## InSbS3 [No. 12], (100)-plane biaxial strain: +1%
HSE06+D3(BJ) results
theoretical smallest direct gap: 1.811 eV
energy relative to the unstrained cell: 1.715 meV/atom
mean in-plane stress, positive in tension: 1.171 GPa

## Ga4AlP4As [Imm2], +0.8% biaxial strain in the (010) plane
HSE06 hybrid DFT results
theoretical smallest direct gap: 2.110 eV

## Ag2SnGeCl6 [R3]
B3PW91 results
theoretical smallest direct gap: 4.812 eV

## RbMgTlF4 [No. 107], (001)-plane biaxial strain: -1.2%
PBE0+SOC results
theoretical smallest direct gap: 5.696 eV

## Rb2KTcO4 [I-4], at 2.5 GPa
HSE06 hybrid DFT results
theoretical smallest direct gap: 2.702 eV

## In2O3 [No. 12]
PBE0 results
theoretical smallest direct gap: 2.894 eV
measured: In2O3 (Ia-3): band gap 2.6 eV

## CuNbO3 [No. 12], (001)-plane biaxial strain: +1.6%
r²SCAN+D3(BJ) results
theoretical smallest direct gap: 1.201 eV
measured: unstrained CuNbO3 (C2/m): smallest direct gap 2.09 eV (powder, diffuse reflectance)

## Al2S3 [No. 109]
HSE06 hybrid DFT results
theoretical smallest direct gap: 4.258 eV
measured: Al2S3 (α, P61): band gap 4.1 eV (300 K)

## BeZn4S4Te [No. 160], [11-20] axis strained uniaxially by -3.6%
HISS results
theoretical smallest direct gap: 1.239 eV
energy relative to the unstrained cell: 8.383 meV/atom
uniaxial stress, positive in tension: -3.764 GPa

## MgGa2SeSTe2 [No. 1]
DFT (PBEsol) results
theoretical smallest direct gap: 1.537 eV

## Rb4LiI5 [No. 166]
r²SCAN+SOC results
theoretical smallest direct gap: 4.015 eV

## Sr2AgAs [No. 225], keeping the Ba2AgAs lattice
PBE0 results
theoretical smallest direct gap: 0.771 eV